Compound & Symmetry & System & observed & Method & Remark & Result \\
\hline
PdIrO$_4$ & Cmmm, no. 65 & - & - & hybrid DFT (HSE06) & - & density of states N(E) averaged over approximately E$_F$ ± 0.2 eV 0.117 states/eV per atom; spin polarization P close to the Fermi level -22.47 %; Voigt–Reuss–Hill shear modulus 98.42 GPa; Young's modulus E in the Hill approximation 262.7 GPa; maximum spin magnetic moment on a single atom 0.588 μ_B; Poisson's ratio (Hill) 0.335 \\
β1-AlCu$_3$ & Fm$\bar{3}$m, no. 225 & - & - & EAM (force field) & - & min. optical phonon freq. at Γ (imag. as negative) 160.9 1/cm \\
Zn2Al & I4/mmm & - & - & DFT-PBEsol & - & min. optical phonon freq. at Γ (imag. as negative) 111.2 1/cm \\
CsGeSbI$_6$ & P312, no. 149 & at 1 GPa & - & MACE-MPA-0 (machine-learned potential) & without LO-TO splitting & top zone-centre optical mode 165 1/cm \\
Al$_3$WTi$_2$ & Cmmm, no. 65 & - & - & MS2 & doubtful: it includes the strain energy of another functional's geometry & formation enthalpy -0.28 eV per atom \\
ordered In$_{0.25}$Ga$_{0.75}$Sb & I$\bar{4}$2m, no. 121 & - & - & DFT-PBEsol & - & atomic volume 30.0 Å^3/atom \\
CuInGe2O6 & R3 & - & - & DFT-PBEsol & - & atomic volume 10.2 Å^3/atom \\
ZnBaO$_2$ & Cmcm, no. 63 & +2% biaxial strain parallel to (010) & unstrained ZnBaO2 (P3121): volume = 17.00 Å³/atom (diffraction) & DFT-PBEsol & - & atomic volume 15.6 Å^3/atom \\